PBEsol run on CdMnTe2 in P-3m1 finished: formation energy per atom = -0.08 eV atom⁻¹
PBEsol run on Pd2Ni5 in R-3m, spins alternating (11-20) planes finished: density = 10.24 g cm⁻³, average distance from each atom to its closest neighbor = 2.459 Å
LDA run on B20 manganese monosilicide, +1% biaxial (001) strain at constant perpendicular cell length finished: DOS within ~0.2 eV of EF = 0.839 states/eV per atom, spin polarization P close to the Fermi level = -26.72 %, maximum site-projected spin moment = 0.855 Bohr magnetons [measured: unstrained MnSi (cubic B20, P213): ordered moment 0.4 μB (for Mn, 0 K)]
SCAN run on Mo2 N3 Nb1 in No. 71 finished: DOS within ~0.2 eV of EF = 0.598 states/eV per atom